Computed values

PBEsol predicts that Cu$_2$FePd (space group P4mm) (ε_[100] = +1%, uniaxial) has an electronic DOS in a window of about ±0.2 eV centered on the Fermi energy of 0.608 states/eV per atom, a Fermi velocity averaged over the Fermi surface of 4.256 10⁵ m/s, a spin polarization near E$_F$ of -43.37 %, a highest spin magnetic moment among all atomic sites of 2.759 Bohr magnetons, a strain energy per atom of 0.658 meV/atom and a uniaxial normal stress (compression negative) of 1.511 GPa. PBEsol gives BeCd$_2$S$_3$SeZn (space group Pm) a theoretical band gap of 1.26 eV. r²SCAN predicts that LaNiRuSi$_2$ (space group I$\bar{4}$m2) (constrained to the LaNiRuGe$_2$ lattice) has an electronic DOS in a window of about ±0.2 eV centered on the Fermi energy of 0.576 states/eV per atom, an intraband plasma frequency ω$_p$ (isotropic average) of 4.023 eV, a Drude plasma frequency for light polarized in the basal plane of 3.438 eV, a Drude ħω_p (c-axis component) of 4.991 eV, a (ρλ)_avg over directions of 14.56 10⁻¹⁶ Ω m² and a basal-plane resistivity scaling figure of merit (ρ$_{0λ}$) of 18.29 10⁻¹⁶ Ω m². PET-OMAD-S (machine-learned potential) gives ordered Si$_{0.5}$Sn$_{0.5}$ (space group Pmma) ((001) biaxial strain, ε = +1.2%) a strain energy per atom of 1.771 meV/atom and a ⟨σ$_∥$⟩ (tension positive) of 0.866 GPa. r²SCAN predicts that AuCu$_4$Zr (space group F$\bar{4}$3m) ((111) biaxial strain, ε = +0.8%) has an electronic DOS in a window of about ±0.2 eV centered on the Fermi energy of 0.527 states/eV per atom, a strain energy per atom of 1.637 meV/atom and a ⟨σ$_∥$⟩ (tension positive) of 2.298 GPa. MACE-MPA-0 (machine-learned potential) gives AlCu$_2$Mo (space group Cmmm) a volume per atom of 13.3 Å^3/atom. WC gives AsBaRu (space group P4/nmm) ((001) biaxial strain, ε = -2%) (remark: doubtful: it relaxed to a cell whose proportions differ from the given one's by over 8%) a volume per atom of 26.4 Å^3/atom. PET-MAD-S 1.6 (machine-learned potential) predicts that AgCa$_2$I$_6$Li (space group R3) has a volume per atom of 35.9 Å^3/atom. HSE06+BSE predicts that Ge$_2$LaO$_7$Sc (space group C2) has an index of refraction n at a wavelength of 589 nm accounting for electron-hole attraction of 1.964. PET-MAD-S 1.6 (machine-learned potential) predicts that BrLa$_3$O$_4$ (space group P4/mmm) has a volume per atom of 19.7 Å^3/atom. PBEsol gives ordered AuAlSe$_{1.5}$Te$_{0.5}$ (space group C2) (remark: without LO-TO splitting) a top zone-centre optical mode of 358 cm^-1. As measured, CuInS2 (I-42d) has a volume of 21.22 Å³/atom (diffraction). PBEsol predicts that CuInS$_2$ (space group P3m1) has a volume per atom of 20.8 Å^3/atom. r²SCAN predicts that NbRu$_3$TaW (space group Pm) has a room-temperature resistivity of 19.9 micro-ohm cm. When BiF3 (Fm-3m) is measured, the volume is 12.10 Å³/atom (295 K, diffraction). r²SCAN gives BiF$_3$ (space group Cmcm) a volume per atom of 13.6 Å^3/atom. SCAN gives AlCl5Cs2 (space group P4/mmm, tetragonal) a volume per atom of 33.0 Å^3/atom. PET-OMat-S (machine-learned potential) predicts that Pb$_3$S$_2$Se (space group C2/c) ((001) in-plane biaxial strain of -2.4%, no out-of-plane cell relaxation) has a lowest ω$_{opt}$(Γ) (< 0 if imaginary) of 42.35 cm^-1.